Sr2PbSnF8 [P4mm], on the lattice of Ba2PbSnF8
functional: PBE+D3(BJ)
harmonic average of the effective mass of holes over crystal directions: 2.041 m_e

rhombohedral BBe2F2O3Rb [R32], -3.6% biaxial strain in the (0001) plane
functional: GGA-PBEsol
harmonic average of the effective mass of holes over crystal directions: 1.643 m_e
strain energy per atom: 27.74 meV/atom
avg. in-plane stress (+ = tension): -9.880 GPa

tetragonal S2Ti [I-42d]
functional: GFN1-xTB (tight binding)
remark: doubtful: it relaxed to a cell whose proportions differ from the given one's by over 8%
harmonic average of the effective mass of holes over crystal directions: 2.560 m_e

Cd5Mg3S7Se [R3m]
functional: GGA-PBE
harmonic average of the effective mass of holes over crystal directions: 0.496 m_e

trigonal GaIn3SSe3 [P3m1], -1.5% biaxial strain in the (0001) plane
functional: PBE+D4
harmonic average of the effective mass of holes over crystal directions: 0.234 m_e

Ga2AlN3 [P-3m1], at 8 GPa
functional: WC
remark: doubtful
harmonic average of the effective mass of holes over crystal directions: 0.742 m_e

orthorhombic HfLi2PbSe4 [Pmm2]
functional: WC
remark: doubtful
harmonic average of the effective mass of holes over crystal directions: 0.459 m_e

hexagonal GeO4Ti [P63mc]
functional: r2SCAN+D3(BJ)
remark: doubtful
harmonic average of the effective mass of holes over crystal directions: 2.595 m_e

BP [P-6m2], -1% biaxial strain in the (0001) plane
functional: GFN1-xTB (tight binding)
harmonic average of the effective mass of holes over crystal directions: 0.293 m_e
strain energy per atom: 5.835 meV/atom
avg. in-plane stress (+ = tension): -6.035 GPa

trigonal GeS2Se2Sn [P3m1]
functional: optB88-vdW
remark: doubtful: the gap is so narrow that the bands may be inverted
harmonic average of the effective mass of holes over crystal directions: 0.461 m_e

tetragonal O4SiTi [I41md], +0.75% biaxial strain in the (100) plane
functional: GLLB-SC
harmonic average of the effective mass of holes over crystal directions: 1.915 m_e

tetragonal Hf3K2La2O10 [I4/mmm]
functional: GGA-PBE
remark: doubtful
harmonic average of the effective mass of holes over crystal directions: 2.257 m_e

Cd2I3Cl [R-3m], -0.8% biaxial strain in the (0001) plane
functional: vdW-DF-cx
remark: doubtful
harmonic average of the effective mass of holes over crystal directions: 0.854 m_e

CsKGe2Br6 [Pm], -3% uniaxial strain along [100], other dimensions held
functional: r²SCAN
remark: doubtful
harmonic average of the effective mass of holes over crystal directions: 2.081 m_e

orthorhombic N2OTi2 [Cmc21], +3.6% shear strain between [100] and [001]
functional: GGA-PBE
remark: doubtful
harmonic average of the effective mass of holes over crystal directions: 1.847 m_e

orthorhombic GeHf2O8Sn [Cmmm], -1.5% biaxial strain in the (010) plane
functional: GGA-PBEsol
harmonic average of the effective mass of holes over crystal directions: 1.710 m_e
strain energy per atom: 10.89 meV/atom
avg. in-plane stress (+ = tension): -9.956 GPa

hexagonal ordered InSe0.5S0.5 [P-6m2]
functional: PBE+D4
harmonic average of the effective mass of holes over crystal directions: 0.141 m_e
modulus of rigidity (Hill average): 17.05 GPa
Young's modulus E in the Hill approximation: 43.21 GPa
second-order elastic constant C11: 70.28 GPa
second-order elastic constant C12: 24.90 GPa

rhombohedral MgO6Si2Zn [R3], +1% biaxial strain in the (10-10) plane
functional: GGA-PBEsol
remark: doubtful
harmonic average of the effective mass of holes over crystal directions: 2.463 m_e

trigonal Ga4InN6Y [P3m1]
functional: GGA-PBEsol
harmonic average of the effective mass of holes over crystal directions: 0.596 m_e

monoclinic AlAs2Ga2Sb [Cm], +1% biaxial strain in the (001) plane
functional: GGA-PBEsol
harmonic average of the effective mass of holes over crystal directions: 0.095 m_e
strain energy per atom: 1.712 meV/atom
avg. in-plane stress (+ = tension): 1.140 GPa

orthorhombic ordered AlP0.75As0.25 [Amm2], +1.2% uniaxial strain along [010]
functional: GGA-PBEsol
harmonic average of the effective mass of holes over crystal directions: 0.320 m_e
strain energy per atom: 1.089 meV/atom
σ_uniaxial (tensile > 0): 1.380 GPa

hexagonal Ca5O6Zn [P-6m2], +3% biaxial strain in the (0001) plane
functional: PBE+D3
harmonic average of the effective mass of holes over crystal directions: 3.142 m_e

cubic CsPbBr3 [Pm-3m]
functional: GGA-PBE
harmonic average of the effective mass of holes over crystal directions: 0.182 m_e
experiment: CsPbBr3 (Pnma): hole mass 0.24 m_e (single crystal, angle-resolved photoelectron spectroscopy)

monoclinic ordered Ge1.5Si1.5N4 [Pm], -3% biaxial strain in the (001) plane, other dimensions held
functional: mBJ
remark: doubtful
harmonic average of the effective mass of holes over crystal directions: 6.088 m_e